First-principles data

Task: estimate the CHGNet 0.3.0+D3(BJ) (machine-learned potential) result for triclinic C18H8B2N4O4 (P-1) (under 2 GPa pressure).
Answer: volume per atom 9 Å³ per atom
Measurements on C18H8B2N4O4 (P-1) at ambient pressure find a volume of 11.64 Å³/atom (173 K, diffraction).

Q: What does rigid-ion Morse (force field) give for Li2BaSiO4 (I-42m) (+1% biaxial strain in the (100) plane)?
A: The volume per atom is 12 Å³ per atom.
Experimentally, unstrained Li2BaSiO4 (P63cm) has a volume of 12.55 Å³/atom (298 K, diffraction).

Task: estimate the PBEsol result for orthorhombic BaCaCdP2 (Cmc2_1).
Answer: volume per atom 26 Å³ per atom

Q: What does PBEsol give for MnP-type molybdenum monoarsenide?
A: The volume per atom is 16 Å³ per atom.

Task: estimate the rVV10 result for triclinic C18H10F6 (P-1) (under 4 GPa pressure).
Answer: volume per atom 9 Å³ per atom
Measurements on C18H10F6 (P-1) at ambient pressure find a volume of 10.45 Å³/atom (183 K, diffraction).

Q: What does MACE-MPA-0 (machine-learned potential) give for tetragonal cadmium germanium nitride (I-42d)?
A: The volume per atom is 14 Å³ per atom.

Q: What does r2SCAN+rVV10 give for trigonal CoNiCl6 (P-31m)?
A: The volume per atom is 21 Å³ per atom.

Task: estimate the vdW-DF2 result for tetragonal ordered MgSn0.5Si0.5N2 (I-4) (-4.5% isotropic strain within the (001) plane).
Answer: volume per atom 12 Å³ per atom

Q: What does PBEsol give for tetragonal MnCu4Al5 (P4/mmm)?
A: The volume per atom is 13 Å³ per atom.

Q: What does PBEsol give for rhombohedral Sc5AlGaN7 (R3m)?
A: The volume per atom is 11 Å³ per atom.

Q: What does PET-OMat-S (machine-learned potential) give for monoclinic Li3AsSSe3 (Cm)?
A: The volume per atom is 23 Å³ per atom.

Q: What does r2SCAN give for tetragonal LaAg2SbO2Se2 (P4mm)?
A: The volume per atom is 19 Å³ per atom.

Q: What does MACE-MPA-0+D3(BJ) (machine-learned potential) give for In3GaSe3S (Cm) (+2% biaxial strain in the (100) plane)?
A: The volume per atom is 29 Å³ per atom.

Task: estimate the SevenNet-0 (machine-learned potential) result for cubic YLaAl4 (F-43m).
Answer: volume per atom 21 Å³ per atom

Q: What does r2SCAN give for tetragonal FeIr2Al3 (P4/mmm)?
A: The volume per atom is 13 Å³ per atom.

Q: What does r2SCAN give for tetragonal Zn5In2Se8 (I-4m2)?
A: The volume per atom is 25 Å³ per atom.

Q: What does PET-OMAD-S (machine-learned potential) give for rhombohedral MgPbSSe (R3m)?
A: The volume per atom is 23 Å³ per atom.

Q: What does PBEsol give for rhombohedral Zr2OsCo (R-3m) (remark: not the ground state)?
A: The volume per atom is 16 Å³ per atom.

Q: What does r2SCAN give for rhombohedral Al6BAs7 (R3m) (+2.25% isotropic strain within the (0001) plane)?
A: The volume per atom is 22 Å³ per atom.

Q: What does r2SCAN give for tetragonal Ag2MgSnS4 (I-42m)?
A: The volume per atom is 24 Å³ per atom.

Q: What does HSEsol give for Nb2Co4Al3 (P-3m1) (remark: doubtful)?
A: The volume per atom is 13 Å³ per atom.

Task: estimate the SevenNet-l3i5 (machine-learned potential) result for monoclinic Co3Ni8 (C2/m).
Answer: volume per atom 11 Å³ per atom

Q: What does r2SCAN give for AlIn2Sb3 (Imm2) (-2% uniaxial strain along [100])?
A: The volume per atom is 26 Å³ per atom.

Task: estimate the WC result for Cu2SnS2Te (Imm2).
Answer: volume per atom 22 Å³ per atom